Computed values

PET-MAD-S 1.6+D3(BJ) (machine-learned potential) gives InGaAlN3 in P3m1 a Voigt–Reuss–Hill shear modulus of 87.73 GPa, an isotropic Young's modulus in the Voigt–Reuss–Hill (VRH) scheme of 226.3 GPa, a c<sub>11</sub> of 319.7 GPa, a c<sub>12</sub> of 111.9 GPa, a c<sub>13</sub> of 91.61 GPa and a c<sub>33</sub> of 390.0 GPa.

SCAN+rVV10 predicts that W<sub>5</sub>Ti<sub>3</sub> in Cmmm has a DOS near E<sub>F</sub> (about ±0.2 eV) of 1.233 states/eV per atom.

r2SCAN gives RbGeSbBr<sub>6</sub> in P312 (+1% uniaxial deformation along [0001]) a cell parameter a of 7.223 Å, a lattice constant c of 7.704 Å, a ρ of 3.622 g/cm3, a mean distance to the closest neighbouring atom of 2.890 Å, a shortest Ge–neighbor distance in the first coordination shell of 2.819 Å and a longest center-to-vertex distance in the Ge coordination polyhedron of 2.819 Å.

optB86b-vdW predicts that VGeW in I4mm has a formation energy per atom of -0.03 eV/atom.

r2SCAN predicts that antiperovskite AlGd<sub>3</sub>C (remark: without LO-TO splitting) has a highest Γ-point phonon frequency of 259 cm-1.

r2SCAN predicts that Ga<sub>4</sub>CO<sub>4</sub> in I-4 (+0.5% uniaxial deformation along [110]) has a lowest zone-center optical phonon frequency (negative if imaginary) of 158.0 cm-1, a mean clamped-ion dielectric constant of 4.090 and a polarization-averaged long-wavelength refractive index of 2.022.

r2SCAN predicts that MgZn3SeTe2S in Pm has a mean bond length between the Zn site and its 4 nearest neighbours of 2.543 Å.

r²SCAN+D3(BJ) gives AlZnCl<sub>4</sub> in P-1 (remark: doubtful) a directional harmonic mean hole mass ⟨1/m<sub>h</sub>*⟩⁻¹ of 4.435 m_e.

PBEsol predicts that InAgSn8 in C222 has a formation energy per atom of 0.02 eV/atom.

MACE-MPA-0 (machine-learned potential) predicts that AuIr<sub>4</sub>Lu in F-43m has an average volume per atom of 17.0 A^3/atom.

rev-vdW-DF2 predicts that Mo<sub>6</sub>WCo in C2/m (remark: not the ground state; doubtful: it includes the strain energy of another functional's geometry) has a formation energy per atom of 0.10 eV/atom.

HSE06 gives Al<sub>4</sub>InP<sub>3</sub>As<sub>2</sub> in I-4m2 a lowest zone-center optical phonon frequency (negative if imaginary) of 59.99 cm-1.

r2SCAN gives Cd4S3Te in Cm (-1.5% uniaxial strain along [100]) a computed E<sub>g</sub> (direct) of 0.899 eV.

LDA (VWN) predicts that AlCuPdRh in F-43m (under an applied pressure of 3 GPa) has a computed band gap of 0.00 eV.

r2SCAN gives GaIr<sub>2</sub>Zr in I4/mmm a lowest zone-center optical phonon frequency (negative if imaginary) of 121.7 cm-1.

HSE06 gives Co<sub>2</sub>CaSi<sub>2</sub> in I4/mmm (under biaxial strain of -2.4% in the (001) plane) a lowest zone-center optical phonon frequency (negative if imaginary) of 225.9 cm-1.

LDA gives CsCl-type PdLu in Pm-3m an average volume per atom of 18.8 A^3/atom. As measured, it has a volume of 19.91 Å³/atom (diffraction).

PBEsol gives Ag<sub>2</sub>Cs<sub>3</sub>Cl in P4/mmm a formation energy per atom of -0.53 eV/atom.

DSH predicts that WBa<sub>2</sub>O<sub>5</sub> in Pnma (+3% uniaxial deformation along [001]) has a computed E<sub>g</sub> (direct) of 5.554 eV. In experiments on unstrained WBa2O5 (Pnma), the band gap is 3.9 eV (powder, UV-vis diffuse reflectance).

PBEsol predicts that rhombohedral perovskite GaLaO<sub>3</sub> (-3% uniaxial deformation along [0001]) (remark: without LO-TO splitting) has a highest Γ-point phonon frequency of 707 cm-1.

SevenNet-0 (machine-learned potential) predicts that HgCd<sub>3</sub>Se<sub>4</sub> in Pm-3m (remark: doubtful: the cell and its end members may not have kept one structure) has a CdSe–HgSe mixing energy (Fm-3m endmembers as reference) of 5.912 meV/atom.

SevenNet-l3i5 (machine-learned potential) gives TiWVC3 in P3m1 an average volume per atom of 9.9 A^3/atom.

PET-OMat-S (machine-learned potential) predicts that SiWO<sub>5</sub> in Amm2 has an average volume per atom of 12.0 A^3/atom.

SOGGA gives TaScBa<sub>2</sub>O<sub>6</sub> in P4/mmm a computed band gap of 2.82 eV. Experimentally, TaScBa2O6 (Fm-3m) has a band gap of 4.66 eV (powder, diffuse reflectance).

r²SCAN+D3(BJ) predicts that rock-salt SrSe in Fm-3m (-3.6% biaxial strain in the (001) plane) has an average volume per atom of 28.4 A^3/atom. As measured, unstrained SrSe (Fm-3m) has a volume of 30.23 Å³/atom (diffraction).

LDA gives Pb<sub>3</sub>P<sub>4</sub> in P-43m a lowest zone-center optical phonon frequency (negative if imaginary) of 55.80 cm-1.

r2SCAN predicts that Cu<sub>4</sub>AgNb in F-43m has an average volume per atom of 13.3 A^3/atom.

r²SCAN+D3(BJ)-ATM gives InY<sub>3</sub>Mg<sub>2</sub> in P-3m1 an average volume per atom of 26.7 A^3/atom.

r2SCAN gives AlInPAs in P3m1 (under an applied pressure of 2 GPa) an average volume per atom of 23.6 A^3/atom.

PET-MAD-S 1.6 (machine-learned potential) predicts that ZrLiNO in P-6m2 has a bulk elastic modulus of 163 GPa.

r2SCAN gives CrTi<sub>2</sub>Mo<sub>3</sub>V<sub>6</sub> in Immm a mean Ti–neighbor distance (8 nearest neighbors) of 2.685 Å.

HSE06 gives Mn<sub>2</sub>AuLa in R3m (remark: not the ground state) a DOS near E<sub>F</sub> (about ±0.2 eV) of 0.526 states/eV per atom, a DOS spin polarization near E<sub>F</sub> of 8.64 % and a max. atomic spin moment m<sub>s</sub> of 4.525 Bohr magnetons.